Computed values

PdNiGeSi (Pmn21), +0.5% biaxial strain in the (100) plane by revPBE → V/N 14.7 A^3/atom
WAl5 (P6_322) by DFT (r2SCAN) → V/N 15.1 A^3/atom
wurtzite InP (P63mc) by DFT-PBEsol → V/N 25.3 A^3/atom; vs experimental value: InP (F-43m): volume 25.27 Å³/atom (diffraction)
TaMoN2 (P-6m2) by DFT-PBE → V/N 10.5 A^3/atom
ordered HgS0.5Te0.5 (P3m1), biaxially strained by -1% in the (0001) plane by DFT (r2SCAN) → V/N 30.4 A^3/atom
LaLuAl2O6 (Imm2) by DFT-PBEsol → V/N 10.5 A^3/atom
NbW3S4Se4 (Pm), -1.5% uniaxial strain along [010] by r2SCAN+D3(BJ) → V/N 19.4 A^3/atom
RuNiAl2 (P4/mmm), +0.8% [001] uniaxial strain by PW91 → V/N 13.0 A^3/atom